Calculated properties

[r2SCAN+rVV10] SCl2 (Aea2): volume = 28.4 Å³ per atom
[r2SCAN meta-GGA] CuMg2TaO5 (Cm, #8): volume = 11.3 Å³ per atom
[r2SCAN meta-GGA] LiV2O6H (P2/c, #13): electronic permittivity = 5.05
[r2SCAN meta-GGA] pyrite-type platinum dinitride: static dielectric constant = 19.4
[r2SCAN meta-GGA] Zr3Pb (Pm-3m): volume = 22.8 Å³ per atom
[r2SCAN+rVV10] Cs2GeCl6 (Fm-3m): net magnetic moment = 0.00 μB per atom
[r2SCAN meta-GGA] Ba2ScO3F (I4mm) (remark: without LO-TO splitting): highest zone-center phonon frequency = 500 cm⁻¹
[rev-vdW-DF2] TaMoS4 (P3m1, #156): formation energy = -1.01 eV per atom
[r2SCAN meta-GGA] KPt3(CN)7 (Ama2, #40): calculated band gap = 1.52 eV
[r2SCAN+rVV10, averaged at 300 K] CsYTe2 (R-3m, #166): mean hole mass = 0.55 mₑ
[r2SCAN, from the optical spectrum] WBeB (P-6m2): plasma energy of the free electrons = 6.68 eV
[r2SCAN+rVV10] Tc2O5F4 (P-1, #2): volume = 12.5 Å³ per atom [experiment: Tc2O5F4 (P21/c): volume 14.42 Å³/atom (133 K, diffraction)]
[r2SCAN meta-GGA] NaLaTi2O6 (sodium lanthanum titanate) (R32, #155): electronic permittivity = 5.87, lowest optical vibration = -86 cm⁻¹, highest vibration at Γ, with the longitudinal shift = 831 cm⁻¹, largest principal refractive index = 2.43, largest principal Born charge of Ti = 7.03 e
[GGA-PBEsol] Li3Mg2Pd3Ge3 (P3m1, #156), wavelength: 532, thickness: 10: redness a* = 7, yellowness b* = 57, chroma C* = 57, share of sunlight that a flat surface absorbs = 27 %, transmittance of daylight through a film 10 nm thick = 73 %, width of the hyperbolic range of photon energy = 0.00 eV
[a learned potential, which relaxed it where DFT didn't] LiPtAs (F-43m): volume, as a learned potential alone relaxes it = 16.21 Å³ per atom, formation energy, as a learned potential alone relaxes it = -0.457 eV per atom, energy above rivals, as a learned potential alone relaxes it = 184 meV per atom
[r2SCAN+D4] GaSeCl7 (R3m, #160): formation energy = -0.89 eV per atom